Q: What does PBE give for the (112̄0) facet of GaAl₃N₃P (P3m1, No. 156) (4.9 Å film)?
A: The electron affinity is 3.73 eV.

Q: What does PBE give for a neutral Si interstitial in Co2NiSi6 (I4/mmm) (45-atom cell)?
A: The largest shift of a host atom is 1.968 Å.

Q: What does LDA give for a freestanding sheet of 2H-SnS₂ (P3̄m1, No. 164) (1 layer)?
A: The formation energy is -0.48 eV/atom.

Q: What does HSE06@PBE give for the (0001) surface of α-quartz SiO2 (P3221) (7.3 Å film)?
A: The ionization potential is 9.87 eV.
As measured, SiO2 (amorphous) has an ionisation energy of 9.4 eV.

Task: estimate the PBEsol result for InGa2AlP2N2 (Pm).
Answer: calculated band gap 0.19 eV

Task: estimate the MACE-MPA-0 (machine-learned potential) result for a neutral Pt self-interstitial (Ptᵢ) in CdI2-type PtSe₂ (under -1.5% of biaxial strain in the (0001) plane, 27-atom cell, Pt-rich) (remark: doubtful: it includes the strain energy of another functional's geometry).
Answer: formation energy 2.73 eV

Task: estimate the MS2 result for a freestanding sheet of 2H-WTe₂ (P6₃/mmc, No. 194) (2 layers).
Answer: calculated band gap 1.05 eV
When WTe2 (1T' monolayer, Pmn21) is measured, the band gap is 0.06 eV (monolayer, film, ARPES).

Q: What does PBEsol give for SnSi₂Ge₃ (P3m1, No. 156) (remark: doubtful)?
A: The density of states within about 0.2 eV of the Fermi level is 0.061 states/eV per atom.

Task: estimate the SevenNet-l3i5 (machine-learned potential) result for the (100) surface of CaMnO3 (Pnma) (5.3 Å film) (remark: not the ground state).
Answer: surface energy 0.92 J/m2

Task: estimate the PBE+D3(BJ) result for N-site Si (Si_N) in zinc-blende GaN (F4̄3m, No. 216) (1 in 16) (remark: doubtful: it includes the strain energy of another functional's geometry).
Answer: substitution energy 5.47 eV

Q: What does PBE give for intermetallic InSn (P4/mmm, No. 123) (remark: doubtful: the cell and its end members may not have kept one structure)?
A: The energy of mixing from In and Sn in the I4/mmm structure is 2.996 meV/atom.

Q: What does PBEsol give for Sc₄MgZnO₈ (scandium magnesium zinc oxide) (F4̄3m, No. 216)?
A: The longitudinal speed of sound in a polycrystal is 8.054 km/s, the transverse speed of sound in a polycrystal is 4.351 km/s and the elastic Debye temperature is 634.3 K.

Q: What does PBEsol give for the (112̄0) facet of In₂Ga₂AlP₅ (indium gallium aluminum phosphide) (R3m, No. 160) (7.9 Å film)?
A: The electron affinity is 4.16 eV.

Task: estimate the PET-MAD-S 1.6 (machine-learned potential) result for intermetallic Ti₆InGa (P6̄m2, No. 187).
Answer: volume 17.2 Å³/atom

Q: What does HSE03 give for a neutral Bi-on-Sb antisite (Bi_Sb) in a sheet of SnBiSbTe₄ (28-atom cell) (remark: doubtful)?
A: The ionization potential is 5.07 eV.

Q: What does HSE06@PBE give for a freestanding sheet of orthorhombic TlI (2 layers)?
A: The electron affinity is 2.64 eV.
Experiment gives TlI (Cmcm) an electron affinity of 3 eV.

Task: estimate the r²SCAN result for WAsBr (Pm, No. 6) (remark: doubtful: it includes the strain energy of another functional's geometry).
Answer: formation energy 0.00 eV/atom

Task: estimate the LDA result for the (0001) surface of SnGe (R-3m) (7.1 Å film, hydrogen-capped) (remark: doubtful: it includes the strain energy of another functional's geometry).
Answer: surface energy relative to the bulk and H2 molecules 0.402 J/m²

Q: What does PET-OMat-S (machine-learned potential) give for the neutral Mo vacancy (V_Mo) (next to 6 Te) in MoSeTe (P6̄m2, No. 187) (24-atom cell, from the pure elements) (remark: doubtful: it includes the strain energy of another functional's geometry)?
A: The formation energy is 2.63 eV.

Q: What does optB86b-vdW give for a freestanding sheet of Co₂I₃Cl?
A: The magnetic moment is 0.94 μB/atom.

Q: What does PBE give for a (11-20) film of CoPd (about 8 Å thick, with Cu for the outermost Pd)?
A: The density of states within about 0.2 eV of the Fermi level is 1.026 states/eV per atom, the spin polarisation near the Fermi level is -78.84 % and the largest spin moment on one atom is 1.900 μB.

Q: What does PBE give for YScN₂ (yttrium scandium nitride) (P4/mmm, No. 123) (remark: doubtful: the gap is so narrow that the bands may be crossed or inverted)?
A: The calculated smallest direct gap is 0.067 eV.

Task: estimate the r²SCAN result for the neutral S vacancy (V_S) (next to 3 Ta) in TaWS₄ (tantalum tungsten sulfide) (P6̄m2, No. 187) (24-atom cell).
Answer: density of states within about 0.4 eV of the Fermi level 0.215 states/eV per atom

Q: What does optB88-vdW give for a freestanding sheet of HfSn₃Te₆S₂ (remark: doubtful)?
A: The work function is 5.44 eV.

Q: What does WC give for Ge-site Al (Al_Ge) in NbTi₃Si₂Ge₂ (Pmmm, No. 47) (25% Al)?
A: The density of states within about 0.4 eV of the Fermi level is 0.635 states/eV per atom.

Q: What does PET-MAD-S 1.6 (machine-learned potential) give for HfZrTiN₃ (hafnium zirconium titanium nitride) (Imm2, No. 44)?
A: The volume is 11.2 Å³/atom.

Task: estimate the PBE result for Ni3In2Bi2 (C2/m).
Answer: formation energy -0.05 eV/atom

Task: estimate the rev-vdW-DF2 result for a neutral Nb self-interstitial (Nbᵢ) in NbWTe₄ (niobium tungsten telluride) (P6̄m2, No. 187) (24-atom cell, from the pure elements).
Answer: formation energy 1.19 eV

Q: What does PET-OMAD-S (machine-learned potential) give for PbSnS2 (Amm2)?
A: The volume is 24.0 Å³/atom.

Q: What does RPBE give for the (112̄0) facet of GaAlNAs (P3m1, No. 156) (7.0 Å film)?
A: The calculated smallest direct gap is 0.997 eV.

Q: What does r²SCAN+rVV10 give for Ge3SiO8 (C2/m)?
A: The calculated widest gap near the Fermi level is 3.200 eV and the calculated gap between filled and empty levels is 3.200 eV.

Q: What does WC give for the (001) facet of rock-salt TiN (Fm3̄m, No. 225) (12.6 Å film)?
A: The work function is 2.93 eV.
Experiment gives TiN (Fm-3m) a work function of 4.6 eV.